Simulation summary

Compound; Space group; Case; experiment; Functional; Remark; Result
InGa4P4Sb; R3m; -; -; hybrid DFT (HSE06); -; "computed smallest direct gap 0.603 eV; hole mass (harmonic mean over directions) 0.201 m_e"
monoclinic Mg₂PbSnS₄; P2/m; -; -; DFT (PBEsol); -; bulk modulus 68 GPa
tetragonal HfTi₂Zn; P4/mmm; -; -; PET-MAD-S 1.6 (machine-learned potential); doubtful: it relaxed to a cell whose proportions differ from the given one's by over 8%; formation energy -0.08 eV per atom
tetragonal Ga₄BAs₅; I4̄m2; -; -; DFT (PBEsol); -; "transverse speed of sound in a polycrystal 3.039 km/s; elastic Debye temperature 365.6 K"
rock-salt SrO; Fm-3m; at 4 GPa; SrO (Fm-3m) at ambient pressure: volume 14.99 Å³/atom (diffraction); PET-OMat-S (machine-learned potential); -; volume 16.9 Å³ per atom
orthorhombic Al₃PAs₂; Imm2; (001) biaxial strain, ε_∥ = +3%, ε_⊥ = 0; -; PET-OMat-S (machine-learned potential); -; "energy relative to the unstrained cell 19.47 meV/atom; mean in-plane stress, positive in tension 4.319 GPa"
Sc4ZrCu; P4/mmm; -; -; hybrid DFT (HSE06); -; computed band gap 0.00 eV
monoclinic Sr₂Hf₃O₈; C2/m; at 1.5 gigapascals; -; DFT (LDA); -; computed smallest direct gap 4.445 eV